{"compound": "cubic Sb2Se3Y4", "space_group": "P-43m", "method": "r²SCAN", "volume [Å³/atom]": 36.4}
{"compound": "Sr2ZrTiO6", "space_group": "I4/m", "method": "DFT-LDA", "remark": "doubtful: it includes the strain energy of another functional's geometry", "energy relative to the Amm2 structure [meV/atom]": -38.77}
{"compound": "cubic O6ReScSr2", "space_group": "Fm-3m", "method": "PW91", "remark": "doubtful", "magnetic moment [μB/atom]": 0.08}
{"compound": "orthorhombic Ag3BiGaNi3", "space_group": "Pmm2", "system": "pressurized to 10 GPa", "method": "GGA-PBEsol", "longest distance from Ag to its first shell of neighbours [Å]": 2.814, "change in volume [%]": -10.70}
{"compound": "rock-salt CdS", "method": "MACE-MPA-0 (machine-learned potential)", "remark": "without LO-TO splitting", "highest zone-center phonon [cm-1]": 123, "experimental value": "CdS (F-43m): highest zone-centre phonon 246 cm⁻¹ (film, 4.1 nm, 100 K, in situ resonant Raman)"}
{"compound": "cubic perovskite BaO3Zr", "system": "+0.8% strain applied along the [111] axis", "method": "rigid-ion Morse (force field)", "energy relative to the unstrained cell [meV/atom]": 0.632, "uniaxial stress, positive in tension [GPa]": 1.714}
{"compound": "cubic CuInIr4O8", "space_group": "F-43m", "system": "+1.2% strain applied along the [110] axis", "method": "GGA-PBE", "density of states within about 0.4 eV of the Fermi level [states/eV per atom]": 0.317, "energy relative to the unstrained cell [meV/atom]": 0.500, "uniaxial stress, positive in tension [GPa]": 1.179}
{"compound": "hexagonal O4SiSn", "space_group": "P63mc", "method": "rigid-ion Morse (force field)", "volume [Å³/atom]": 22.5}